Simulation summary

1. Eu$_{3}$BaO$_{4}$ [Pm$\bar{3}$m]: PBE calculated band gap 0.00 eV
2. SnHfO$_{4}$ [Cmmm]: GW (G0W0 from PBE) calculated band gap 3.69 eV
3. HgZn3S4 [P3m1], +2% biaxial strain in the (10-10) plane, other dimensions held: PBEsol calculated smallest direct gap 0.655 eV
4. Sn$_{2}$CuAuNi$_{4}$ [R$\bar{3}$m]: PBEsol volume 13.5 Å³ per atom
5. Mo$_{3}$WSe$_{2}$Te$_{6}$ [Cm]: vdW-DF-cx (remark: doubtful) mean electron effective mass 0.56 electron masses
6. V$_{2}$N [I4$_{1}$/amd]: LDA formation energy -1.13 eV per atom [measured: V2N (P-31m): formation enthalpy -264.5 kJ/mol (298 K)]
7. CdMgSSe [Pmm2]: PW91+U volume 26.3 Å³ per atom
8. Ti$_{2}$CSi [R$\bar{3}$m], biaxially strained by +1.5% in the (10$\bar{1}$0) plane, cell otherwise fixed: RPBE density of states within about 0.2 eV of the Fermi level 0.551 states/eV per atom, mean Fermi velocity 3.657 10⁵ m/s, energy relative to the unstrained cell 7.090 meV/atom, mean in-plane stress, positive in tension 5.116 GPa
9. NbTiSr$_{2}$O$_{6}$ [P4/mmm], biaxially strained by +1.5% in the (001) plane, cell otherwise fixed: PBE density of states within about 0.2 eV of the Fermi level 0.207 states/eV per atom
10. NaLiS2 [P3m1], +1% biaxial strain in the (0001) plane: HSE06@PBE calculated band gap 2.31 eV
11. ZnCuMg$_{2}$O$_{4}$ [R3m]: PBE volume 9.8 Å³ per atom
12. MoWSe$_{6}$ [P4mm]: PET-OMAD-S (machine-learned potential) lowest optical phonon at the zone centre (negative if imaginary) -65.10 cm⁻¹
13. vacancy-ordered double perovskite Cs$_{2}$TeCl$_{6}$, +1% (001) biaxial strain: PBEsol volume 31.8 Å³ per atom [measured: unstrained Cs2TeCl6 (Fm-3m): volume 31.69 Å³/atom (diffraction)]
14. AgMg$_{6}$Sb [Amm2]: r2SCAN density 3.565 g/cm³, mean distance to the nearest neighbour 2.934 Å, lattice constant a 5.049 Å, lattice constant b 6.177 Å, lattice constant c 11.22 Å, mean distance from the Ag site to its 8 nearest neighbours 2.952 Å
15. MoWSeTe$_{3}$ [P$\bar{3}$m1]: rev-vdW-DF2 lattice constant a 3.477 Å, lattice constant c 27.69 Å, density 8.494 g/cm³, mean distance to the nearest neighbour 2.675 Å
16. rock-salt AlSb: PBEsol formation energy 0.02 eV per atom [measured: AlSb (F-43m): formation enthalpy -50.2 kJ/mol]
17. sudburyite (PdSb), same cell size and shape as TiSb: PBEsol mean distance to the nearest neighbour 2.774 Å, mean distance from the Pd site to its 8 nearest neighbours 2.856 Å
18. ScPt$_{2}$AgO$_{4}$ [Immm]: PBE (remark: doubtful: it relaxed to a cell whose proportions differ from the given one's by over 8%) volume 12.6 Å³ per atom
19. SnGe [P6$_{3}$/mmc]: PET-MAD-S 1.6 (machine-learned potential) volume 24.5 Å³ per atom
20. TiLa$_{2}$Ca [P$\bar{3}$m1]: PET-OMAD-S (machine-learned potential) formation energy 0.24 eV per atom
21. AlGa$_{2}$N$_{2}$Sb [P3m1]: PBEsol density of states within about 0.2 eV of the Fermi level 0.204 states/eV per atom
22. Zn$_{5}$CdS$_{6}$ [Cm], biaxially strained by +2.4% in the (100) plane, cell otherwise fixed: PBE calculated band gap 1.58 eV
23. ZnCdMg$_{2}$O$_{4}$ [R$\bar{3}$m]: HSE06@PBE calculated band gap 3.50 eV
24. cubic ZrPbO$_{3}$ [Pm$\bar{3}$m]: LDA mean electron effective mass 0.27 electron masses
25. Ga$_{5}$PAs$_{4}$ [R3m], +1% (0001) biaxial strain: HSE03 calculated band gap 1.24 eV [measured: unstrained GaP0.2As0.8 (alloy, F-43m): band gap 1.65 eV (300 K, direct, electroreflectance)]
26. AlGaBN$_{3}$ [P$\bar{3}$m1]: LDA hole mass (harmonic mean over directions) 0.523 m_e
27. RuAl2 [I4/mmm], -1.5% uniaxial strain along [100], other dimensions held: PBEsol calculated band gap 0.00 eV [measured: unstrained RuAl2 (Fddd): band gap 0.3 eV (polycrystal, 95% dense, Arrhenius fit of resistivity above 500 K)]
28. NbRuO$_{4}$ [Cmmm], shear strain of +2.25% between the [001] and [010] directions: PBE density of states within about 0.2 eV of the Fermi level 0.561 states/eV per atom, spin polarisation near the Fermi level -45.47 %, largest spin moment on one atom 0.816 μB, energy relative to the unstrained cell 1.120 meV/atom, shear stress 1.390 GPa
29. Zr$_{2}$CaSrO$_{6}$ [Pmm2]: PW91 (remark: doubtful: it includes the strain energy of another functional's geometry) formation energy -3.35 eV per atom
30. K2Sr8Si3S5 [Fmm2]: PBEsol (remark: doubtful: it includes the strain energy of another functional's geometry) formation energy -1.00 eV per atom
31. LaScO3 [P3m1]: PW91 mean electron effective mass 1.06 electron masses
32. SnSTe [P3m1], +3% uniaxial strain along [0001], other dimensions held: r2SCAN+D3(BJ) density of states within about 0.4 eV of the Fermi level 0.268 states/eV per atom, energy relative to the unstrained cell 1.799 meV/atom, uniaxial stress, positive in tension 0.679 GPa